First-principles data

Compound, Space group, System, measured, Functional, Remark, Calculated band gap [eV]
KHI2, I4/mcm, -, -, HLE17, -, 4.3
Si3GeS6Se2, P1, -, -, DSH, -, 4.0
ReSeTe, P3m1, with the lattice vectors of CrSeTe, -, r2SCAN+rVV10, -, 0.0
gallium orthotantalate (GaTaO4), Cmmm, uniaxial strain ε = +3% along [010], "unstrained GaTaO4 (P2/c): band gap 4.61 eV (powder, diffuse reflectance)", hybrid DFT (HSE06), -, 3.7
Ba3TaNbO8, R3m, -, -, DFT (LDA), -, 4.4
Cu4RhSc, F-43m, -, -, HISS, -, 0.0
Cu2Mg2AsP, Imma, -, -, rMS-RPBEl, doubtful: the gap is so narrow that the bands may be crossed or inverted, 0.1
B4P3N, Imm2, +2% biaxial strain parallel to (010), -, v2-sregTM, -, 0.5
AuAsO4, C2/c, -, -, WC, doubtful: it relaxed to a cell whose proportions differ from the given one's by over 8%, 1.9
InGaTe3, Cmc21, "+4.5% uniaxial strain along [100], other dimensions held", -, HSE06+D3(BJ), -, 0.8
Ir5Mo, Cmmm, at p = 12 GPa, -, HSE12s, -, 0.0
Hg4S2SeTe, I-42m, with the lattice vectors of Cd4S2SeTe, -, M06-SX, -, 0.2